Computed values

Q: What does r²SCAN give for Sc2MnFeSi2 (Pmc21)?
A: The density is 4.44 g/cm³, the cohesive energy is 4.86 eV/atom and the states at Fermi level is 0.534 per eV per atom.

Task: estimate the r²SCAN result for ZnGaZrN3 (R3m).
Answer: volume 12.0 Å³ per atom

Task: estimate the r²SCAN result for Bi₂ThO₃Se₂ (P4/nmm).
Answer: calculated least direct gap 1.06 eV

Q: What does r2SCAN+D4 give for PCl₉ (P4/nmm)?
A: The volume is 29.2 Å³ per atom.

Q: What does r2SCAN+rVV10 give for BaBe(OH)₄ (I4cm)?
A: The energy of formation is -1.89 eV per atom.

Q: What does HSEsol give for BaCuSb (P63/mmc)?
A: The energy of formation is -0.87 eV per atom.

Task: estimate the r2SCAN0 result for BeH₂B₂O₅ (P1).
Answer: calculated least direct gap 10.66 eV, density 2.87 g/cm³ and energy above competing phases 50 meV/atom

Q: What does r2SCAN+rVV10 give for Ba₂GeAs₂ (P2₁/c)?
A: The density is 5.29 g/cm³, the energy above competing phases is -23 meV/atom and the cohesive energy is 4.04 eV/atom.

Task: estimate the r²SCAN result for AcTaO4 (Cmc21).
Answer: energy given off on taking up solid Si 0.79 eV per Si atom and mass that the first step takes up as Si 8.0 %

Task: estimate the r2SCAN+U result for LiCoF₄ (P2₁2₁2).
Answer: volume 10.4 Å³ per atom
In experiments on LiCoF4 (P21/c), the volume is 10.65 Å³/atom (diffraction).

Q: What does GGA-PBE give for CoFeAlO₄ (Imma)?
A: The largest atomic moment is 3.68 μB, the magnetisation is 0.00 T, the size of the spin polarisation at Fermi level is 0.0 % and the lead of parallel spins over the best other order is -6 meV per magnetic atom.
Experiment gives CoFeAlO4 (spinel, Fd-3m) a saturation moment per atom of 0.133 μB (0 K).

Task: estimate the GGA-PBE result for Rb₇Au₅O₂ (Immm).
Answer: net moment 0.00 μB per atom

Q: What does r²SCAN give for Ta3C2N (R3m)?
A: The net moment is 0.00 μB per atom.

Task: estimate the r²SCAN result for LaRhZn (Pnma).
Answer: density 8.29 g/cm³, energy above competing phases 7 meV/atom, cohesive energy 4.31 eV/atom and states at Fermi level 0.487 per eV per atom

Q: What does r2SCAN+rVV10 give for CdTl₂SnPo₄ (I4̄2m)?
A: The net moment is 0.00 μB per atom.

Task: estimate the r2SCAN+rVV10 result for CsLiPtS₂ (Fmmm).
Answer: density 5.67 g/cm³, energy above competing phases 118 meV/atom and cohesive energy 3.95 eV/atom

Task: estimate the HSE result for RbAu3S2 (P-3m1).
Answer: calculated least direct gap 3.30 eV, density 6.62 g/cm³ and energy above competing phases -28 meV/atom

Task: estimate the r²SCAN result for Li₂NiSb (F4̄3m).
Answer: energy of formation -0.47 eV per atom

Q: What does r2SCAN+U+V (U and V by linear response) give for Li₄Fe₃VO₈ (R3̄m) (element: Fe)?
A: The largest moment of an atom by r2SCAN+U+V is 4.03 μB.

Task: estimate the r²SCAN result for La₂NiAs₂ (P6₃/mmc).
Answer: density 6.71 g/cm³, energy above competing phases 49 meV/atom, cohesive energy 5.07 eV/atom and states at Fermi level 0.19 per eV per atom

Task: estimate the r²SCAN result for Fe₂HfGe (Fm3̄m).
Answer: largest atomic moment 0.29 μB, magnetisation 0.00 T and lead of parallel spins over the best other order -158 meV per magnetic atom

Q: What does r2SCAN+U give for MnFeO₃ (C2/c)?
A: The largest atomic moment is 3.84 μB, the magnetisation is 0.00 T and the lead of parallel spins over the best other order is -119 meV per magnetic atom.

Q: What does r²SCAN give for CsNaH2 (I-42d)?
A: The volume is 23.8 Å³ per atom.

Task: estimate the r²SCAN result for Heusler Co2FeGe (Fm-3m).
Answer: net moment 1.50 μB per atom
Experiment gives Co2FeGe (Fm-3m) a saturation moment per atom of 1.525 μB (polycrystal, magnetometry).

Q: What does GGA-PBE give for Mg₃Re₂B₁₀ (Cmmm)?
A: The net moment is 0.00 μB per atom.

Task: estimate the r²SCAN result for CsBiSe₂ (R3̄m).
Answer: volume 34.3 Å³ per atom

Q: What does PBEsol+DMFT at 600 K give for CoHf(BO₃)₂ (R3̄) (double counting: following, kelvin: 600)?
A: The magnetic ions' share of the states at the poorer edge of the gap by DMFT, taken as 0 if there is no gap or a wide band sets it is 1 % and the mean lasting moment of the Co atoms by DMFT is 2.9 μB.

Task: estimate the r²SCAN result for GdHg₃In₄ (I4/mmm).
Answer: density 10.14 g/cm³, energy above competing phases 59 meV/atom, cohesive energy 2.09 eV/atom and states at Fermi level 0.33 per eV per atom

Q: What does r²SCAN give for Ba2O(O2) (P-6m2)?
A: The energy of formation is -2.20 eV per atom.

Task: estimate the r²SCAN result for Sr3MgHfO6 (R-3c).
Answer: net moment 0.00 μB per atom

Task: estimate the r²SCAN result for PaTaN₃ (Cmcm) (wavelength: 633, thickness: 10).
Answer: least plasma energy over polarisations 1.19 eV, ratio of the second-greatest to the greatest of the three principal plasma energies 0.35, reflectance at 633 nm 37 %, plasmonic quality −ε1/ε2 at 633 nm 0.00, lightness L* 67 and redness a* 1

Task: estimate the r2SCANh result for Cu₂GaAlS₄ (P4̄m2).
Answer: energy of formation -0.88 eV per atom